Ba2CoH5 [I4mm, #107] was studied in r²SCAN, where its volume per atom equals 15.3 Å3/atom. Within r2SCAN+U, CrReO4F2 [P1] is found to have an E_f of -2.24 eV atom⁻¹. Within G0W0 from r2SCAN, before the exciton, magnesium alanate (MgAl2H8) [P2, #3] is found to have a theoretical QP gap Eg (G₀W₀, no e–h interaction) of 6.15 eV. orthorhombic potassium perchlorate was studied in r2SCAN+rVV10, where its mass density equals 2.68 g/cm3, its E_hull (compound itself excluded from the hull) equals 6 meV per atom and its energy of cohesion equals 3.07 eV atom⁻¹. Experiment gives KClO4 (Pnma) a density of 2.5298 g/cm³ (orthorhombic, 298 K). CsMgNpSe2S [Cmcm] was studied in r²SCAN, where its mass density equals 5.08 g/cm3 and its energy of cohesion equals 4.22 eV atom⁻¹. Within r²SCAN, Al(OH)3 [P212121] is found to have a mass density of 2.77 g/cm3, an E_hull (compound itself excluded from the hull) of -6 meV per atom and an energy of cohesion of 4.61 eV atom⁻¹. In experiments on Al(OH)3 (P21/c), the cohesive energy is 716.42 kcal/mol (enthalpy of atomisation at 298.15 K). In experiments on Al(OH)3 (phase not stated), the density is 2.45 g/cm³. Cu2HgCl4 [P-42m, #111] was studied in HSE, where its volume per atom equals 25.0 Å3/atom. rhodium monoboride (RhB) [Fm-3m, #225] was studied in r²SCAN, where its mass density equals 9.03 g/cm3, its energy of cohesion equals 5.86 eV atom⁻¹ and its DOS(EF) equals 0.15 per eV per atom. KCa2(HPO4)(H2PO4)3·2H2O [P1, #1] was studied in r²SCAN, where its net spin moment equals 0.00 Bohr magnetons per atom. CdNi2O4 [I4_1/a, #88] (transition: Curie) was studied in PBE+U linear response, mean field, where its Curie temperature TC in the mean-field approximation (linear-response method) equals 97 K. Within r2SCAN+U+V, RbVCl3 [P6_3/mmc, #194] (element: V) is found to have an average U value from linear response theory with r²SCAN of 4.66 eV and a mean linear-response V (metal–ligand, r2SCAN) of 0.11 eV. MnPd2F6 [P21] was studied in r2SCAN+U, where its net spin moment equals 0.00 Bohr magnetons per atom. Within r²SCAN, MgTcGe4 [I4/mcm] is found to have a mass density of 6.58 g/cm3, an E_hull (compound itself excluded from the hull) of 87 meV per atom, an energy of cohesion of 4.02 eV atom⁻¹ and a DOS(EF) of 0.38 per eV per atom. Within r²SCAN, GdAuSi [P-6m2, #187] is found to have a volume per atom of 21.2 Å3/atom. K6MgSi8 [R-3, #148] was studied in r²SCAN, where its net spin moment equals 0.00 Bohr magnetons per atom. Within PBEsol+DMFT at 600 K, CoSi2O5 [Cccm] (double counting: following, kelvin: 600) is found to have a minimum of the magnetic-ion character at the VBM and at the CBM (DMFT, 0 if gapless or if the gap is set by a wide band) of 88 % and a mean long-time local moment on cobalt in dynamical mean-field theory of 2.9 Bohr magnetons. Within HSE, Cs2Na2HfTe4 [C222] is found to have a theoretical min. direct gap of 2.79 eV. Within r2SCAN+rVV10, Be2P2O7 [C2] is found to have a mass density of 2.49 g/cm3, an E_hull (compound itself excluded from the hull) of 9 meV per atom and an energy of cohesion of 5.82 eV atom⁻¹. IrSBr5 [P-1, #2] was studied in DFT-LDA, where its volume per atom equals 25.8 Å3/atom. FeTaCl2F6 [P4/m, #83] was studied in r2SCAN+U, where its volume per atom equals 26.4 Å3/atom. LiGdO2 [Pnma, #62] was studied in GGA-PBE, where its maximum on-site magnetic moment equals 6.77 Bohr magnetons, its saturation magnetic polarisation Js equals 0.00 T and its E(lowest non-FM order) − E(FM) equals -6 meV per magnetic atom. Within r²SCAN, TaVSi [Pnma] is found to have a theoretical band gap of 0.00 eV. Within r²SCAN, Mg2Ni3Be [R-3m, #166] is found to have a modulus of elasticity in shear of 66 GPa and a Young's modulus (Y) of 168 GPa. vanadium diantimonide (VSb2) [Pnnm, #58] (double counting: fixed, kelvin: 600) was studied in PBEsol+DMFT at 600 K with a fixed double counting, where its minimum of the magnetic-ion character at the VBM and at the CBM (DMFT, 0 if gapless or if the gap is set by a wide band) equals 0.0 %. Within r2SCAN+U+rVV10, iron(III) niobate (FeNbO4) [C2/m, #12] is found to have a volume per atom of 12.7 Å3/atom. Experimentally, it has a volume of 12.11 Å³/atom (diffraction). Within r²SCAN, CsTiBO4 [P6_3mc, #186] is found to have a theoretical band gap of 4.37 eV. Lu5AgSe8 [P-1, #2] was studied in r2SCAN+rVV10, where its volume per atom equals 25.5 Å3/atom. Within HSE, AgMgVF6 [Imma, #74] is found to have a theoretical band gap of 3.36 eV. Within r²SCAN, PbCuF8 [C2/m] is found to have an E_f of -1.58 eV atom⁻¹. Er2Be6O9 [C2, #5] was studied in GGA-PBE, where its volume per atom equals 9.5 Å3/atom. Hg8IBr [R3m] was studied in optB86b-vdW, where its net spin moment equals 0.00 Bohr magnetons per atom. K2MnCrO4 [I-4, #82] was studied in GGA-PBE, where its E_f equals -1.71 eV atom⁻¹.